Calculated properties

Compound; Symmetry; System; Theory; Result; measured
Rb3AgCl2; P-62m; -; PBE; "mass per unit volume 2.94 g/cc; formation energy ΔEcp relative to the most competing phases 67 meV atom⁻¹; E_coh 2.54 eV atom⁻¹"; -
NiFeO3H; R3m, #160; -; r2SCAN+rVV10; calculated E_gap 0.89 eV; -
Li2IrPb; F-43m; -; r2SCAN; net spin moment 0.00 μB per atom; -
ZnSr2O2I2; Cmce, #64; -; r2SCAN+rVV10; "mass per unit volume 5.33 g/cc; formation energy ΔEcp relative to the most competing phases 16 meV atom⁻¹; E_coh 4.23 eV atom⁻¹"; -
Ni5Gd; P6/mmm, #191; -; r2SCAN; bulk modulus 163 GPa; -
Sc2OCl; P-3m1, #164; -; HSE06+D3; calculated E_gap 0.00 eV; -
ThTe3; P21/m; -; rev-vdW-DF2; enthalpy of formation -0.95 eV atom⁻¹; -
MnZn3O4; P3m1, #156; -; r2SCAN+U+rVV10; enthalpy of formation -1.75 eV atom⁻¹; -
Cd2Mn2KP3; R3m, #160; -; r2SCAN+rVV10; calculated smallest valence-to-conduction band separation at the same k-point 0.60 eV; -
RbSbBr6; R-3, #148; -; r2SCAN+rVV10; calculated smallest valence-to-conduction band separation at the same k-point 1.36 eV; -
AlReFe2; P4/mmm, #123; -; r2SCAN; enthalpy of formation -0.14 eV atom⁻¹; -
Na2Se2; P63/mmc, #194; -; r2SCAN; cell volume per atom 25.3 Å³ per atom; -
HfFeO3; Pnma, #62; -; r2SCAN+U; enthalpy of formation -2.76 eV atom⁻¹; -
NOI; C2/m, #12; -; r2SCAN+rVV10; enthalpy of formation 0.17 eV atom⁻¹; -
tetragonal perovskite CrKF3; -; -; r2SCAN+U+rVV10; "mass per unit volume 3.41 g/cc; formation energy ΔEcp relative to the most competing phases 46 meV atom⁻¹"; -
HfPdSrTe3; Cmcm, #63; -; HSE06; calculated E_gap 0.00 eV; -
D022 Pt3V; -; -; PBE; enthalpy of formation -0.46 eV atom⁻¹; formation enthalpy = -110 kJ/mol (direct synthesis calorimetry at 1473 K)
alpha-KNO3; Pnma, #62; -; PBE; cell volume per atom 17.0 Å³ per atom; volume = 15.96 Å³/atom (298 K, diffraction)
ThB2O5; I41/amd; no spin; r2SCAN; enthalpy of formation -3.17 eV atom⁻¹; -
RbSiBO4; P63, #173; -; PBE; enthalpy of formation -2.45 eV atom⁻¹; -
LaSbSiO6; P312, #149; -; r2SCAN; calculated E_gap 4.70 eV; -
SnCdEu; P63mc, #186; -; r2SCAN; cell volume per atom 27.6 Å³ per atom; -
Sc2Ga3; P4/m; -; r2SCAN; cell volume per atom 18.3 Å³ per atom; -
CsPbBiBr6; P21; -; r2SCAN+rVV10; cell volume per atom 35.5 Å³ per atom; -
Ir4EuB4; P42/n, #86; -; PBE; cell volume per atom 13.1 Å³ per atom; volume = 12.84 Å³/atom (diffraction)
InNi4Mn; F-43m, #216; -; r2SCAN; cell volume per atom 12.7 Å³ per atom; -
CoB; Pnma, #62; -; PBEsol; cell volume per atom 7.5 Å³ per atom; volume = 7.86 Å³/atom (diffraction)
MgSr2PoO6; R3, #146; -; r2SCAN; "mass per unit volume 5.68 g/cc; formation energy ΔEcp relative to the most competing phases 87 meV atom⁻¹; E_coh 4.66 eV atom⁻¹"; -
EuCaAs2; P-6m2, #187; -; r2SCAN; "mass per unit volume 5.22 g/cc; formation energy ΔEcp relative to the most competing phases 8 meV atom⁻¹; E_coh 3.81 eV atom⁻¹; total DOS at the Fermi energy 0.82 per eV per atom"; -
SnCdLu2O6; R3, #146; -; r2SCANh; "calculated smallest valence-to-conduction band separation at the same k-point 4.23 eV; mass per unit volume 8.62 g/cc"; -
GaPtY; Pnma, #62; -; PBE; net spin moment 0.00 μB per atom; -
B2 TmMg; Pm-3m; -; PBE; enthalpy of formation -0.06 eV atom⁻¹; -